First-principles data

According to PET-OMAD-S (machine-learned potential), tetragonal cadmium aluminum gallium sulfide (CdAlGaS4) [I-4] has a volume of 22.1 Å³ per atom. According to PBEsol, the (100) surface of In5P2Sb3 [Imm2] (6.6 Å film) has a surface energy of 0.52 J/m². At the HSE06@PBE level, the (10-11) face of lonsdaleite (carbon) (12.5 Å film, hydrogen-capped) shows an electron affinity of 0.71 eV. At the r²SCAN level, cubic Pd2SbHg [Fm-3m] shows a density of states within about 0.4 eV of the Fermi level of 0.321 states/eV per atom. According to PBE0@PBE, a two-dimensional structure of trigonal MoSSe [P-3m1] (5 layers) has a theoretical band gap of 1.35 eV. In the lab, MoSSe (P3m1) shows an optical gap of 1.68 eV (film, 1 layer, photoluminescence). According to PBEsol, the (11-20) face of rhombohedral Zr2CSe [R-3m] (5.2 Å film) has a work function of 3.76 eV. At the PBE+D3(BJ) level, a sheet of ZrNBr [R-3m] (2 layers) shows an electron effective mass of 0.58 electron masses. According to r²SCAN, the neutral point defect Ti(Sr) in antiferrodistortive strontium titanium oxide (40-atom cell) (remark: doubtful: the moment doesn't fit the electron count, so bands are partly filled on this k-mesh) has a net spin moment of the cell of 0.613 μB and a largest spin moment on one atom of 0.900 μB.